DFT results

* Li2RhAl in No. 216: DFT (r2SCAN) density of states N(E) averaged over approximately E_F ± 0.2 eV 0.313 states/eV per atom, average electron speed at the Fermi level 8.294 10⁵ m/s
* ordered CdSe0.25Te0.75 in No. 156, biaxial ε_∥ = -1%, (0001) plane: DFT (PBE) ΔE vs. the undeformed cell 1.714 meV atom⁻¹, mean in-plane stress σ_∥ (positive = tensile) -0.680 GPa
* AgCdO2 in No. 166: DFT (PBEsol) density of states N(E) averaged over approximately E_F ± 0.2 eV 0.762 states/eV per atom, average electron speed at the Fermi level 3.663 10⁵ m/s
* Sn3N4 in No. 220: HSE06@PBE calculated VBM–CBM gap 1.05 eV; vs experiment: Sn3N4 (γ, spinel, Fd-3m): band gap 1.55 eV
* RbKCl2 in P4/mmm, +1.5% uniaxial strain along [100]: hybrid DFT (HSE06) calculated smallest direct gap 6.162 eV
* CuSiC in No. 216: DFT (PBEsol) calculated VBM–CBM gap 0.00 eV
* B1 InN: DFT (PBE) aggregate shear-wave velocity V_S 3.409 km s⁻¹, Debye characteristic temperature from elastic data 479.9 K; vs experiment: InN (wurtzite, P63mc): Debye temperature 660 K (calorimetric, calorimetry)
* ReMoO6, nanosheet: DFT (PBEsol) density of states N(E) averaged over approximately E_F ± 0.2 eV 0.181 states/eV per atom
* ordered InSb0.8As0.2 in No. 44: PET-MAD-S 1.6 (machine-learned potential) average volume per atom 33.6 Å^3/atom
* TiWO5 in No. 31, biaxial ε_∥ = +1.5%, (100) plane: DFT (PBE) average volume per atom 13.8 Å^3/atom
* Al4HfTaC5 in No. 160: revTPSS density of states N(E) averaged over approximately E_F ± 0.4 eV 0.179 states/eV per atom
* NaAlGe in No. 216: DFT (r2SCAN) (remark: without LO-TO splitting) top zone-centre optical mode 276 cm-1
* Zn4SSeTe2 in Pm: PBE+D3(BJ) heat of formation -0.53 eV/atom
* PdAu in No. 74: DFT (PBE) (remark: doubtful: it includes the strain energy of another functional's geometry) total energy with respect to the R-3m-ordered phase -8.106 meV atom⁻¹
* InBeN in No. 14: PET-MAD-S 1.6 (machine-learned potential) G_Hill 43.27 GPa, E_Hill 107.1 GPa, VRH Poisson's ratio 0.237, longitudinal sound velocity v_l (polycrystalline) 4.749 km s⁻¹, aggregate shear-wave velocity V_S 2.787 km s⁻¹, Debye characteristic temperature from elastic data 384.5 K
* SiVP3 in Pnma: DFT (PBE) lattice parameter along the a axis 6.000 Å, b-axis lattice constant 9.624 Å, unit-cell edge length c 6.042 Å
* BaAl2TiO6 in No. 155: DFT (PBEsol) directional harmonic mean hole mass ⟨1/m_h*⟩⁻¹ 0.978 m_0
* Cu3NbS2Te2 in No. 35: DFT (PBE) (remark: doubtful) density of states N(E) averaged over approximately E_F ± 0.2 eV 0.128 states/eV per atom
* ZrC in P63/mmc, started as P63/mmc: PET-OMat-S (machine-learned potential) average volume per atom 13.1 Å^3/atom; vs experiment: ZrC (Fm-3m): volume 12.98 Å³/atom (298 K, diffraction)
* ZrPb3 in No. 139: SCAN density of states N(E) averaged over approximately E_F ± 0.2 eV 0.573 states/eV per atom
* ordered Sb2S1.5Se1.5 in No. 11, biaxial ε_∥ = +0.5%, (001) plane: hybrid DFT (HSE06) calculated smallest direct gap 1.532 eV; vs experiment: Sb2S1.5Se1.5 (alloy, Pnma): band gap 1.33 eV (nanostructure, optical absorption)
* Bi2O3 in No. 227: r²SCAN+D4 heat of formation -1.32 eV/atom; vs experiment: Bi2O3 (P21/c): formation enthalpy -570.7 kJ/mol, or -1.183 eV/atom (298 K)
* LuNbC2 in No. 166: DFT (PBEsol) average volume per atom 12.3 Å^3/atom
* Bi7AsSe4 in No. 156: PBE+D3(BJ) lattice parameter along the a axis 4.107 Å, unit-cell edge length c 23.84 Å, density 8.837 g/cm³, average distance from each atom to its closest neighbor 2.970 Å
* Heusler TiFe2Sn, ε_biax = -2.4% in the (001) plane, all other strains zero: PET-OMat-S (machine-learned potential) ΔE vs. the undeformed cell 21.97 meV atom⁻¹, mean in-plane stress σ_∥ (positive = tensile) -11.28 GPa
* Mg2CdCl6 in No. 12: HSE06@PBE calculated smallest direct gap 5.510 eV
* Na2Cd3Te4 in No. 215: r²SCAN+rVV10 average volume per atom 33.9 Å^3/atom
* Au2AgIn2 in No. 156, biaxial ε_∥ = +4.5%, (0001) plane: PBE+D3(BJ) average volume per atom 20.4 Å^3/atom
* MnFeNi in No. 107, biaxial ε_∥ = +0.75%, (001) plane: DFT (PBEsol) (remark: doubtful: the cells may be in different spin or electronic states, so their differences needn't come from the stated change) magnetic moment per atom 0.22 Bohr magnetons per atom
* Bi2TiAlO6 in No. 146: SevenNet-l3i5 (machine-learned potential) lowest ω_opt(Γ) (< 0 if imaginary) 57.66 cm-1
* Na2CaSe2 in Ibam: PBE0@PBE calculated VBM–CBM gap 3.66 eV
* cubic perovskite SrZrO3: DFT-LDA heat of formation -3.83 eV/atom; vs experiment: SrZrO3 (Pnma): formation enthalpy -1778.2 kJ/mol (298 K)